Computed values

Crystal & Space group & System & Theory & Remark & Result & experiment \\
\hline
GaAl$_2$P$_2$As & Imm2 & +1.5% shear strain between [001] and [100] & PBEsol & - & avg. NN distance r$_{NN}$ 2.376 angstrom; smallest first-neighbour distance of phosphorus 2.363 angstrom; longest P–neighbour distance in the first coordination sphere 2.384 angstrom & - \\
zinc blende ZnO & - & - & LDA & - & G$_{VRH}$ 39.70 GPa; Young's modulus (Voigt–Reuss–Hill average) 109.9 GPa; elastic tensor component C$_{11}$ 183.8 GPa; elastic tensor component C$_{12}$ 145.5 GPa; elastic tensor component C$_{44}$ 64.40 GPa & ZnO (P63mc): shear modulus = 45.5 GPa (298 K, isotropic average from single-crystal elastic constants), Young's modulus = 120 GPa (303 K) \\
Ba$_2$NF & P$\bar{3}$m1 & +1.5% biaxial strain in the (0001) plane & PW91 & - & average electron effective mass 0.32 m0 & - \\
β-dimolybdenum nitride & - & +2% biaxial strain in the (110) plane, other dimensions held & PBE & - & calculated band gap 0.00 eV & unstrained Mo2N (phase not stated): band gap = 0 eV (a metal, no gap) \\
Fe$_3$Co$_4$Ni$_2$Si$_3$ & P$\bar{3}$m1 & -2% biaxial strain in the (0001) plane & PBE & - & density of states N(E) averaged over approximately E$_F$ ± 0.4 eV 0.832 states/eV per atom; spin polarization ratio near the Fermi energy -46.06 %; maximum local spin moment 2.736 μB; energy relative to the unstrained structure 9.622 meV atom⁻¹; average in-plane normal stress (+ tensile, − compressive) -7.627 GPa & - \\
Na$_3$Li$_3$Cl$_4$I$_2$ & P2/m & +1.5% biaxial strain in the (100) plane & PBEsol & - & volume per atom 22.8 Å³ per atom & - \\
PtGe2 & Pnnm & - & RPBE & - & density of states N(E) averaged over approximately E$_F$ ± 0.4 eV 0.351 states/eV per atom & - \\
HgMg$_3$S$_3$Se & P3m1 & on the lattice of HgCd3S3Se & PBE & - & average electron effective mass 0.13 m0 & - \\
Pb$_2$TiSnO$_6$ & Pmm2 & - & revPBE & doubtful: it includes the strain energy of another functional's geometry & formation energy -1.71 eV/atom & - \\
rock salt scandium mononitride & Fm$\bar{3}$m & - & PBE & without LO-TO splitting & highest phonon wavenumber at q = 0 (without LO–TO splitting) 282 cm⁻¹ & ScN (Fm-3m): highest zone-centre phonon = 340.7 cm⁻¹ (film, spectroscopic ellipsometry) \\
A-type yttria & P$\bar{3}$m1 & +0.5% biaxial strain in the (0001) plane & revPBE & - & calculated lowest direct band-gap energy E$_{dir}$ 4.361 eV & unstrained Y2O3 (cubic, Ia-3): band gap = 5.6 eV \\
HfW$_2$MoN$_4$ & P3m1 & +3% shear strain between [1-100] and [11-20] & PET-MAD-S 1.6 (machine-learned potential) & - & energy relative to the unstrained structure 3.969 meV atom⁻¹; stress in shear 4.214 GPa & - \\
ZrNi$_4$Zn & F$\bar{4}$3m & - & PBEsol & - & formation energy -0.44 eV/atom & - \\
W$_3$C (tritungsten carbide) & Pnma & on the lattice of Cr3C & LAK & - & calculated band gap 0.00 eV & - \\
PdCoSi$_2$ & Pmc2$_1$ & - & PBEsol & - & density of states N(E) averaged over approximately E$_F$ ± 0.2 eV 0.296 states/eV per atom & - \\
La$_3$Pt$_2$ & R$\bar{3}$ & - & PBEsol & - & volume per atom 26.7 Å³ per atom & - \\
WS$_2$ (tungsten disulphide) & P6$_3$/mmc & -1.2% biaxial strain in the (0001) plane & HSE06@PBE & - & calculated band gap 1.36 eV & unstrained WS2 (2H, P63/mmc): band gap = 1.4 eV (bulk, indirect) \\
AlB$_7$N$_4$P$_4$ & Pmm2 & - & PBE+D3(BJ) & - & unit-cell parameter a 5.875 angstrom; cell parameter along the b axis 6.525 angstrom; unit cell dimension c 5.110 angstrom; D$_{calc}$ 2.396 g/cc; avg. NN distance r$_{NN}$ 1.596 angstrom & - \\
Zn$_2$HfSnO$_6$ & R3 & +3% shear strain between [0001] and [11-20] & HSE06@PBE & - & calculated lowest direct band-gap energy E$_{dir}$ 4.272 eV & - \\
Ca$_3$PtNi$_6$B$_2$ & R$\bar{3}$m & - & PBE & - & volume per atom 13.8 Å³ per atom & - \\
Al$_2$SbAs & P$\bar{4}$m2 & - & LDA & - & volume per atom 25.5 Å³ per atom & - \\
BiTe & P-3m1 & -1.2% biaxial strain in the (0001) plane & GFN1-xTB (tight binding) & - & energy relative to the unstrained structure 1.409 meV atom⁻¹; average in-plane normal stress (+ tensile, − compressive) -0.597 GPa & - \\
PbSiC2 & P3m1 & P3m1 order with 38% unlike pairs & PBEsol & doubtful: it includes the strain energy of another functional's geometry & formation energy 0.83 eV/atom & - \\
ZrSiO4 & Cmmm & - & PBE & - & unit-cell parameter a 6.414 angstrom; cell parameter along the b axis 6.613 angstrom; unit cell dimension c 2.984 angstrom; D$_{calc}$ 4.810 g/cc; avg. NN distance r$_{NN}$ 1.867 angstrom & ZrSiO4 (zircon, I41/amd): density = 4.7 g/cm³ (298 K) \\
TaWMoN$_3$ & R3 & +0.75% biaxial strain in the (0001) plane & PET-MAD-S 1.6 (machine-learned potential) & - & energy relative to the unstrained structure 1.952 meV atom⁻¹; average in-plane normal stress (+ tensile, − compressive) 4.042 GPa & - \\
fluorite-type niobium dihydride & - & - & r²SCAN & - & volume per atom 7.8 Å³ per atom & volume = 7.92 Å³/atom (diffraction) \\
VFeF$_6$ & P4$_2$/mcm & - & r²SCAN & - & maximum local spin moment 4.220 μB & - \\
Na$_2$Ba$_2$H$_3$F$_3$ & P$\bar{4}$m2 & at 6 GPa & GW (G₀W₀@PBE) & - & calculated band gap 5.81 eV & - \\
SnGe$_2$S$_3$ & Cm & - & HSE06@PBE & - & calculated band gap 0.42 eV & - \\
PbZn$_2$N$_2$ & P$\bar{3}$m1 & - & r²SCAN & - & volume per atom 13.9 Å³ per atom & - \\
Mn$_3$GaN (manganese gallium nitride) & Pm$\bar{3}$m & - & PBEsol & - & density of states N(E) averaged over approximately E$_F$ ± 0.2 eV 0.668 states/eV per atom; spin polarization ratio near the Fermi energy -28.30 %; maximum local spin moment 0.986 μB & ordered moment = 2.34 μB (cubic, for Mn, 4.2 K) \\
Sn & Pm-3m & - & MACE-MPA-0 (machine-learned potential) & - & volume per atom 29.2 Å³ per atom & Sn (I41/amd): volume = 27.06 Å³/atom (298 K, diffraction) \\